Cs2SeF2Cl4 in I4/mmm, Sb substituting for Se, 1 in 4 by r2SCAN+D3(BJ)-ATM => net μ_spin per cell 1 μ_B, maximum site-projected spin moment 0.175 μ_B
K4Pt2Te3Se in #8 by MS2 (remark: doubtful: it includes the strain energy of another functional's geometry) => energy relative to the composition-weighted average of K2PtTe2 and K2PtSe2 in their Immm forms 9.699 meV per atom
Cd3HgTe4 in P-4m2, Se substituting for Te (next to 2 Cd and 2 Hg), 6.25% Se by r2SCAN meta-GGA => unit-cell edge length a 4.629 angstrom, cell parameter along the c axis 13.04 angstrom, ⟨dNN⟩ (dopant site, 4-fold coordination) 2.710 angstrom, change in average atomic volume -1.136 %
Fe2AlB2 in #65 by optB88-vdW => calculated band gap 0.00 eV [observed: band gap 0 eV (metallic, no gap)]
La2CN3Cl in #65, neutral missing La atom (v(La)) (6-fold site), simulation box of 28 atoms by r2SCAN+rVV10 => net μ_spin per cell 1 μ_B, maximum site-projected spin moment 0.191 μ_B
L12 AuCu3 in Pm-3m, Mn substituting for Au, 1 in 8 by HSE06 hybrid DFT => density of states within about 0.4 eV of the Fermi energy 0.235 states/eV per atom, near-EF spin polarization -0.44 %, net μ_spin per cell 4.364 μ_B, maximum site-projected spin moment 4.406 μ_B
LaScBi2O6 in #146, Cd-for-Bi substitution (Cd(Bi)) (site 2 of 2), 1/6 substitution by N12-SX => calculated width of the largest electronic gap close to EF 2.452 eV, calculated energy separation between the highest filled and lowest empty states 0.940 eV, net μ_spin per cell 1 μ_B, maximum site-projected spin moment 0.179 μ_B
ZrWMo2S8 in #156, neutral missing S atom (v(S)) (site 4 of 8), 36-site supercell, all Δμ = 0 relative to the elemental phases by r2SCAN+SOC (remark: doubtful: it includes the strain energy of another functional's geometry) => energy of formation 3.30 eV